First-principles data

orthorhombic PrCoGa [#62]
functional: r2SCAN meta-GGA
volume: 19.8 Å³/atom
observed: volume 19.17 Å³/atom (diffraction)

rhombohedral LaCu₂Ga [#166]
functional: r2SCAN meta-GGA
volume: 19.5 Å³/atom